β-quartz SiO₂, ε_[0001] = +1.2%, uniaxial | PBEsol | volume: 14 A^3/atom; vs lab value: unstrained SiO2 (P6222): volume 13.23 Å³/atom (diffraction)